Calculated properties

## Li3O4Ta (space group P2/c, no. 13)
r2SCAN meta-GGA results
electron self-trapping energy: 0.92 eV
energy of the self-trapped electron level below the conduction band edge: 2.42 eV
depth of the small electron polaron state localised on tantalum: 2.42 eV

## Cu2P2PbY (space group P-3m1, no. 164)
r2SCAN meta-GGA results
net magnetization: 0.00 μB/atom

## N2NpRa (space group R-3m, no. 166)
r2SCAN meta-GGA results
maximum local magnetic moment: 2.41 Bohr magnetons
magnetization: 0.00 T
Fermi-level spin polarization magnitude: 0.0 %
energy of the lowest non-ferromagnetic order relative to the ferromagnetic state: -10 meV per magnetic atom

## Ca2Li2O10Ta3 (space group I4/mmm, no. 139), (103) face
r2SCAN meta-GGA results
E_surf: 0.97 J m-2

## La2Bi (space group I4/mmm), (112) surface
GGA-PBE results
E_surf: 0.67 J m-2

## GdNiAl (space group P-62m)
r2SCAN meta-GGA results
remark: the magnetic order is undecided
maximum local magnetic moment: 7.11 Bohr magnetons
magnetization: 1.56 T
Fermi-level spin polarization magnitude: 5 %
energy of the lowest non-ferromagnetic order relative to the ferromagnetic state: 0.0 meV per magnetic atom

## CoH2O4Rh (space group C2/m, no. 12), (100) face, spin polarization neglected
r2SCAN+rVV10 results
E_surf: 0.75 J m-2

## RbCuTe (space group P63mc)
a learned potential, which relaxed it where DFT didn't results
MLIP-relaxed volume: 31.73 Å³/atom
MLIP formation energy of the MLIP-relaxed structure: -0.639 eV atom⁻¹
ML-potential energy above competing phases at the potential's own optimised structure: 79 meV per atom

## DyGa3Te5 (space group Cm, no. 8)
a learned potential, on a structure that the potential relaxed and DFT didn't results
V_MLIP (MLIP-relaxed geometry, not DFT-relaxed): 33.60 Å³/atom
formation energy from a machine-learning potential on its own relaxed structure without DFT relaxation: -0.685 eV atom⁻¹
ML-potential decomposition energy (negative if stable, structure relaxed by the potential and not by DFT): 86 meV per atom

## LiRh (space group P-6m2), (0001) surface, another cut
GGA-PBE results
E_surf: 1.62 J m-2

## NbVO5 (space group Pnma)
r2SCAN+rVV10 results
volume per atom: 16.4 Å³/atom

## BaPbO3 (space group Pnma)
r2SCAN meta-GGA results
net magnetization: 0.00 μB/atom

## 2H-CuScO2 (space group P63/mmc)
HSE06 hybrid DFT results
calculated VBM–CBM gap: 3.70 eV
experiment: CuScO2 (3-layer polytype, R-3m): optical gap = 3.88 eV (powder, UV-vis absorption spectra)

## Rh(HF2)F2 (space group P21/c)
r2SCAN meta-GGA results
average surface energy γ_avg of the Wulff particle: 0.33 J m-2
percentage of total facet area from the dominant form in the equilibrium morphology: 72 %
ΔEf (5 nm particle): -1.694 eV atom⁻¹

## GaSb with 10^17.4 cadmium dopant atoms per cubic centimetre, synthesized at 600 °C with the anion share set to 0.5
VASP (PBEsol with hybrid band edges) results
log10 of the free hole concentration p in cm⁻³: 18.22
base-10 logarithm of the compensating charge per cubic centimeter: 14.55
chemical-potential supersaturation: -0.629 eV

## F4Lu2S (space group P4/mbm, no. 127)
r2SCAN meta-GGA results
volume per atom: 16.9 Å³/atom